DFT results

Calculations on TiTaO4 [I4_1md] with MACE-MPA-0 (machine-learned potential) yield a volume of 11.5 Å³/atom.

Calculations on GdFe2Sb2 [I4/mmm] with PET-OMat-S (machine-learned potential) (remark: doubtful: it relaxed to a cell whose proportions differ from the given one's by over 8%) yield a volume of 20.9 Å³/atom.

Calculations on Nb6CdIn [Pm-3] with TPSS yield a volume of 18.6 Å³/atom.

Calculations on RuNi [R-3m] with GGA-PBE yield a volume of 12.5 Å³/atom.

Calculations on PtF4 [Fdd2] with SevenNet-l3i5 (machine-learned potential) yield a volume of 13.7 Å³/atom. Experiment gives it a volume of 12.71 Å³/atom (293 K, diffraction).

Calculations on TiGe2O6 [C222] with vdW-DF-cx yield a volume of 17.6 Å³/atom.

With vdW-DF2, we obtain for ferroelectric LiNbO3 [R3c] a volume of 11.4 Å³/atom. When LiNbO3 (R3c) is measured, the volume is 10.62 Å³/atom (300 K, diffraction).

Calculations on Ca3AsPO8 [R3m] with GGA-PBEsol yield a volume of 12.0 Å³/atom.

With SevenNet-l3i5 (machine-learned potential), we obtain for V2TaNbO8 [Pm] a volume of 11.7 Å³/atom.

Calculations on ordered CdSe0.75S0.25 [P-43m] with MACE-MPA-0 (machine-learned potential) yield a volume of 29.2 Å³/atom.

Calculations on Cd3ZnTe2Se2 [Cmm2] with GGA-PBE yield a volume of 31.2 Å³/atom.

With GGA-PBEsol, we obtain for cubic BaTiO3 [Pm-3m] a volume of 12.7 Å³/atom. Measurements on it find a volume of 13.61 Å³/atom (diffraction).

Calculations on Te3Se5 [Pm-3m] with LAK yield a volume of 27.2 Å³/atom.

With SevenNet-l3i5 (machine-learned potential), we obtain for GeSi2 [P3m1] a volume of 21.4 Å³/atom.

Calculations on SnGe2Si3C6 [P-62m] with LDA yield a volume of 14.9 Å³/atom.

With PET-OMat-S (machine-learned potential), we obtain for theta-TaN [P-6m2] a volume of 11.0 Å³/atom. As measured, TaN (P-6m2) has a volume of 10.78 Å³/atom (diffraction).

Calculations on HgZnSSe [P3m1] with r²SCAN yield a volume of 24.4 Å³/atom.

With PET-OMat-S (machine-learned potential), we obtain for TaW3CN3 [P3m1] a volume of 10.6 Å³/atom.

Calculations on CuAu-ordered GaSb0.5As0.5 with PET-OMat-S (machine-learned potential) yield a volume of 26.9 Å³/atom.

With GGA-PBEsol, we obtain for InAlO3 [R-3c] a volume of 10.0 Å³/atom.

With Buckingham (force field), we obtain for α-PbO2-type TiO2 a volume of 10.0 Å³/atom. When TiO2 (P42/mnm) is measured, the volume is 10.41 Å³/atom (diffraction).

Calculations on Nb2W3 [Fmmm] with PET-MAD-S 1.6 (machine-learned potential) yield a volume of 16.7 Å³/atom.

With GGA-PBEsol, we obtain for Hf2ZrCN2 [P-3m1] a volume of 11.8 Å³/atom.

With GGA-PBEsol, we obtain for Co3Pd [Imm2] a volume of 11.6 Å³/atom.